At the DFT (PBEsol) level, SmBiO2Br2 (P4mm) shows a volume per atom of 20 Å³ per atom.
At the HSE06 hybrid DFT level, an orthorhombic Ti3Sn(110) slab (film 5.0 angstroms in thickness) (remark: doubtful: it includes the strain energy of another functional's geometry) shows a specific surface energy of 1.7 J/m².
At the DFT-LDA level, a VMo2C2(11-20) slab (R-3m) (film 8.9 angstroms in thickness) shows a theoretical band gap of 0.0 eV.
According to r2SCAN meta-GGA, the (001) surface of NaRhF6 (Fm-3m) (4.2 Å film) has an E_vac − E_VBM of 7.9 eV.
According to PBEsol+DMFT, V4Ru8GaSi3 (Pmmm) has a theoretical band gap of 0.0 eV.
At the PET-MAD-S 1.6+D3(BJ) (machine-learned potential) level, a NaIrS2(10-10) slab (P-3m1) (film 12.6 angstroms in thickness) shows a specific surface energy of 1.2 J/m².
At the TPSS level, YbAgGe (P-62m) shows a density of electronic states g(E) within roughly 0.4 eV on either side of the Fermi level of 0.584 states/eV per atom.
According to LMBJ, a Si-on-As substitution in ordered CsSrP0.5As0.5 (P4mm) (with 12.5% silicon) has a net spin magnetisation per cell of 1 μ_B.
At the DFT (PBEsol) level, NaPSe3 (P-1) shows a Voigt–Reuss–Hill shear modulus of 5.15 GPa, a Hill-averaged Young's modulus of 14.07 GPa, a ν_H of 0.365, a polycrystalline P-wave velocity of 2.515 km/s and a transverse sound velocity v_t of the polycrystalline aggregate of 1.159 km/s.
At the mBEEF level, an ordered Ga0.75Al0.25P0.75Sb0.25(11-20) slab (R3m) (film 6.0 angstroms in thickness) shows an EA of 4.9 eV.
At the DFT (PBEsol) level, a Na4UO5(001) slab (I4/m) (film 9.2 angstroms in thickness) shows a specific surface energy of 0.5 J/m².
According to PET-OMat-S (machine-learned potential), BaAg2Ge2 (I4/mmm) has a volume per atom of 24 Å³ per atom. Measurements on BaAg2Ge2 (I4/mmm) find a volume of 22.42 Å³/atom (diffraction).
At the PET-MAD-S 1.6 (machine-learned potential) level, ordered Cs0.5Rb0.5BiS2 (C2) shows a frequency of the lowest Γ-point optical mode (negative values denote imaginary frequencies) of 27.56 cm-1.
According to r2SCAN meta-GGA, a Ge-on-As substitution in In6P3As2Sb (P1) (substituted fraction x = 1/6) has a substitution energy of 1.5 eV.
According to DFT (PBEsol), a Cs2HgSnTe4(100) slab (I-42m) (film 13.5 angstroms in thickness) has an E_vac − E_VBM of 5.0 eV.
According to DFT-LDA, an AgInTiS3(010) slab (Cmcm) (film 15.1 angstroms in thickness) (remark: doubtful: it includes the strain energy of another functional's geometry) has a specific surface energy of 0.5 J/m².
At the r2SCAN+rVV10+SOC level, Ta5TiIn2 (I4/mmm) shows a density of electronic states g(E) within roughly 0.4 eV on either side of the Fermi level of 0.713 states/eV per atom and an excess enthalpy over a mechanical mixture of P4/mmm Ti3In and P4/mmm Ta3In of 60.16 meV atom⁻¹.
At the AM05 level, Li8SO3 (Pm-3m) (remark: doubtful: the cell and its end members may not have kept one structure) shows an excess enthalpy over a mechanical mixture of Fm-3m Li2S and Fm-3m Li2O of 108.9 meV atom⁻¹.
According to DFT (PBEsol), Y3Sc5N8 (Cm) has a density of electronic states g(E) within roughly 0.4 eV on either side of the Fermi level of 0.044 states/eV per atom.
At the r2SCAN meta-GGA level, Au substituting for Cu in Ni2CuAl3 (P4/mmm) (1 in 4) shows a substitution energy of 0.1 eV.
At the r2SCAN-L level, Cr2CuC (Pmmn) (remark: doubtful: the average over energy may be far from the value at the Fermi level itself, and can even change the other way) shows a density of electronic states g(E) within roughly 0.4 eV on either side of the Fermi level of 0.898 states/eV per atom.
According to rVV10, a two-dimensional structure of WSSe (Pm) (2 monolayers) has a hole effective mass m_h* harmonically averaged over directions of 1.108 m_0.
At the MACE-MPA-0 (machine-learned potential) level, Bi substituting for S in LiSbS (P21/m) (1 in 8) shows a substitution energy of 2.4 eV.
According to r2SCAN meta-GGA, Sc2MnMoO6 (R3) has a volume per atom of 12 Å³ per atom.